DFT results

Crystal; Space group; System; Theory; Remark; Electron effective mass [m_e]; expt.
ZnTe; P6422; -2.4% biaxial strain in the (11-20) plane; HLE17; -; 0.09; unstrained ZnTe (F-43m): electron mass 0.13 m_e
tetragonal Rb3NbO4; I-42m; +4.5% equibiaxial strain in (100); DFT-PBEsol; -; 0.58; -
Cd2InSbO6; R3; -; hybrid DFT (HSE06); -; 0.21; -
monoclinic KTlIn2Cl4; P2/m; -; DFT-PBEsol; doubtful; 0.35; -
monoclinic Mg6S5Se; C2/m; -; vdW-DF2; doubtful; 0.33; -
monoclinic Zn4HgS2Te3; Cm; -; LAK; -; 0.14; -
NaCaLuF6; P3; -; DFT-PBEsol; -; 0.52; -
trigonal GaAl5P5As; P3m1; -3.6% equibiaxial strain in (0001); DFT-PBEsol; -; 0.31; -
orthorhombic CN6O; Pnma; +0.75% equibiaxial strain in (001); DFT (LDA); doubtful: the differences between the cells may be largely numerical noise or rounding; 3.17; -
PbCd4S5; Imm2; -; mBJ; -; 0.70; -
orthorhombic Sr3GeO; Pnma; +1.5% equibiaxial strain in (001); DFT-PBEsol; -; 0.14; -
BeHgSnSe4; I-4; -; DFT (r2SCAN); -; 0.13; -